[PET-OMat-S (machine-learned potential)] ThCr2Si2 (I4/mmm, tetragonal): lowest optical phonon at the zone centre (negative if imaginary) = 144.7 cm⁻¹
[PBE] Cr2F5 (C2/c), -0.75% uniaxial strain along [010]: lattice constant a = 8.064 Å, lattice constant b = 7.461 Å, lattice constant c = 7.215 Å, density = 3.563 g/cm³, mean distance to the nearest neighbour = 1.937 Å, shortest distance from Cr to its first shell of neighbours = 1.917 Å; vs lab value: Cr2F5 (C2/c): a = 7.773, b = 7.54, c = 7.44 Å (single crystal, 295 K, single-crystal diffraction, on the paper's own axes)
[PBEsol] MoWO5 (Amm2, orthorhombic): formation energy = -2.06 eV per atom
[PBE] Ta2O5 (Pmmn, orthorhombic): formation energy = -2.84 eV per atom; vs lab value: Ta2O5 (phase not stated): formation enthalpy -2050 kJ/mol, or -3.04 eV/atom (293 K)
[revPBE] TiN, -4.5% biaxial (001) strain at constant perpendicular cell length: density of states within about 0.2 eV of the Fermi level = 0.382 states/eV per atom, mean Fermi velocity = 7.572 10⁵ m/s, energy relative to the unstrained cell = 97.76 meV/atom, mean in-plane stress, positive in tension = -40.64 GPa
[LDA] NaAs (P212121, orthorhombic), at p = 1 GPa: volume = 22.2 Å³ per atom
[LDA] MgS (P63mc, hexagonal), -1% equibiaxial strain in (0001): electron effective mass = 0.25 electron masses
[GW (G₀W₀@PBE)] MgZnO2 (R-3m, rhombohedral): computed smallest direct gap = 4.582 eV; vs lab value: MgZnO2 (alloy, P63mc): band gap 4.5 eV (film)
[PBEsol] rhombohedral perovskite LaGaO3, -0.75% equibiaxial strain in (0001): strain normal to the (0001) plane = 0.530 %
[PET-OMat-S (machine-learned potential)] Cd3NiS4 (Amm2, orthorhombic) (remark: without LO-TO splitting): highest zone-center phonon = 296 cm⁻¹
[BLYP+D3] InAlO3 (R3c, rhombohedral), -0.5% equibiaxial strain in (11-20): hole mass (harmonic mean over directions) = 2.885 m_e
[PET-OMat-S (machine-learned potential)] MnB2 (P6/mmm), -0.8% biaxial strain in the (0001) plane: energy relative to the unstrained cell = 2.169 meV/atom, mean in-plane stress, positive in tension = -5.764 GPa
[LAK] GeSiS4 (I-4, tetragonal) (remark: doubtful: it includes the strain energy of another functional's geometry): formation energy = -0.62 eV per atom
[PBE+D3(BJ)] GeSiO4 (Cmmm, orthorhombic), +1% equibiaxial strain in (001): energy relative to the unstrained cell = 2.056 meV/atom, mean in-plane stress, positive in tension = 4.136 GPa
[PBE+D3(BJ)] CsK3Cl4 (R-3m, rhombohedral): computed band gap = 4.87 eV
[PBE] α-Ti (P63/mmc, hexagonal): volume = 17.4 Å³ per atom; vs lab value: volume 17.66 Å³/atom (diffraction)
[PBEsol] Li5Cl4Br (Immm), at 2.5 GPa: longest distance from Br to its first shell of neighbours = 2.605 Å, change in volume = -6.231 %
[r2SCAN] AlB2-type ScB2 (P6/mmm, hexagonal): volume = 10.0 Å³ per atom; vs lab value: volume 10.08 Å³/atom (diffraction)
[SevenNet-0 (machine-learned potential)] LiLaMgP2 (Pmmm, orthorhombic) (remark: doubtful: it relaxed to a cell whose proportions differ from the given one's by over 8%): formation energy = -0.89 eV per atom
[MACE-MPA-0 (machine-learned potential)] SrZrPd4Ga4 (P4mm, tetragonal): formation energy = -0.63 eV per atom
[SCAN] TiMnPb2Si2 (C2/m, monoclinic): magnetic moment = 0.61 μB per atom
[LDA] Fe2Co2PdNi3 (Pmm2, orthorhombic): density of states within about 0.2 eV of the Fermi level = 0.768 states/eV per atom, spin polarisation near the Fermi level = -57.71 %, largest spin moment on one atom = 2.861 μB
[r2SCAN] PbSiGe2 (Pm), P1 order with 67% unlike pairs: formation energy = 0.20 eV per atom
[MACE-MPA-0 (machine-learned potential)] alpha-WC, in the WN lattice: bulk modulus = 593 GPa; vs lab value: unstrained WC (hexagonal, P-6m2): bulk modulus 439 GPa